Simulation summary

| Formula | Symmetry | Case | Functional | Remark | Result | lab value |
|---|---|---|---|---|---|---|
| SeTe₂ | P1, #1 | +0.5% biaxial strain parallel to (001) | rVV10 | without LO-TO splitting | maximum zone-center phonon frequency (no LO-TO splitting) 156 cm⁻¹ | - |
| NiCoTa | Imma, #74 | - | EAM (force field) | doubtful: the cell and its end members may not have kept one structure | ΔH_mix relative to TaCo₂ (Fd3̄m) and TaNi₂ (Fd3̄m) 0.891 meV atom⁻¹ | - |
| VTaCaO₆ | Cm, #8 | - | MACE-MPA-0 (machine-learned potential) | - | volume 13.5 Å3/atom | - |
| CoRuTa | P6₃/mmc, #194 | ε_[0001] = +1.5%, uniaxial | DFT-PBEsol | without LO-TO splitting | maximum zone-center phonon frequency (no LO-TO splitting) 258 cm⁻¹ | - |
| Cu4Si | I4/m | +2.25% uniaxial strain along [001] | optB88-vdW | - | N(E) within ~0.2 eV of EF 0.276 states/eV per atom; E(ε) − E(0) 1.867 meV atom⁻¹; uniaxial normal stress (compression negative) 2.368 GPa | - |
| Pt₂Mo | I4/mmm, #139 | - | DFT-r2SCAN | - | lowest optical-branch frequency at the BZ center (negative for an imaginary mode) 71.60 cm⁻¹ | - |
| Ni₂TaLaGe₂ | P3̄m1, #164 | - | DFT-r2SCAN | - | volume 17.6 Å3/atom | - |
| Te | P3₁21, #152 | ε_[0001] = -1%, uniaxial | PET-OMat-S (machine-learned potential) | without LO-TO splitting | maximum zone-center phonon frequency (no LO-TO splitting) 129 cm⁻¹ | unstrained Te (P3221): highest zone-centre phonon 141 cm⁻¹ (Raman at room temperature) |
| Ga₃BN₄ | Cm, #8 | - | DFT-r2SCAN | - | ρ_calc 5.744 g cm⁻³; nearest-neighbor distance averaged over all atoms 1.757 angstrom; cell length a 11.14 angstrom; lattice constant b 3.049 angstrom; lattice parameter c 5.273 angstrom; conventional unit-cell parameter β 117.0 degrees | - |
| AgSbO₃ | C2/m, #12 | - | PBEsol+D3(BJ) | - | computed Eg 0.15 eV | AgSbO3 (phase not stated): band gap 2.4 eV |
| SiSe₂ | C222₁, #20 | - | PBEsol+D3(BJ) | - | computed direct band gap 1.926 eV | - |
| trirutile-type Bi₂MgO₆ | - | +1% biaxial strain parallel to (001) | DFT-HSE06 | - | computed direct band gap 1.180 eV; E(ε) − E(0) 1.739 meV atom⁻¹; direction-averaged in-plane stress σip (positive for tension) 2.214 GPa | Bi2MgO6 (P42/mnm): band gap 1.8 eV (approximate, n-type conducting) |
| ordered Zr₀.₅Ti₁.₅FeAl₃ | R3m, #160 | - | PET-OMat-S (machine-learned potential) | - | isotropic aggregate VS 4.038 km/s; elastic-constant Debye temperature TD 534.6 K | - |
| LuHAt₂ | P6₃/mmc, #194 | - | MVS | - | computed direct band gap 3.711 eV | - |
| Au₃Pt₂ | R3̄m, #166 | - | r²SCAN+rVV10 | - | N(E) within ~0.2 eV of EF 0.433 states/eV per atom | - |
| Ca₃PF₃ | P2₁/m, #11 | - | DFT-r2SCAN | - | ⟨d⟩ from the P site to its 6 NNs 2.866 angstrom | - |
| ordered Mg₀.₅Hg₀.₅GeTe₂ | P2/m, #10 | at the lattice parameters of MgSn₂HgTe₄ | PET-OMat-S (machine-learned potential) | without LO-TO splitting | maximum zone-center phonon frequency (no LO-TO splitting) 164 cm⁻¹ | - |
| Cd₂CuTi₂Zr | I4/mmm, #139 | at the lattice parameters of ZrTi₂CuIn₂ | r²SCAN+D3(BJ)-ATM | - | net spin moment 0.50 μB per atom | - |
| AuRbCsF₆ | Cm, #8 | +1% biaxial strain parallel to (010) | DFT-PBEsol | without LO-TO splitting | maximum zone-center phonon frequency (no LO-TO splitting) 567 cm⁻¹ | - |
| B6P2AsSb3 | P3m1 | - | PET-OMat-S (machine-learned potential) | - | incompressibility 117 GPa | - |
| MgPb₂SSe₂ | Imm2, #44 | - | DFT (LDA) | - | computed Eg 0.42 eV | - |
| Ti₂CSi MAX phase | - | - | PET-OMAD-S (machine-learned potential) | - | volume 12.6 Å3/atom | - |
| Al₂HfSi | I4/mmm, #139 | - | DFT-r2SCAN | - | basal-plane resistivity scaling figure of merit (ρ0λ) 13.98 10⁻¹⁶ Ω m²; c-axis resistivity–mean free path product 11.06 10⁻¹⁶ Ω m² | - |
| Ni₂ScSi₂ | I4/mmm, #139 | - | HSE12s | - | N(E) within ~0.4 eV of EF 0.454 states/eV per atom | - |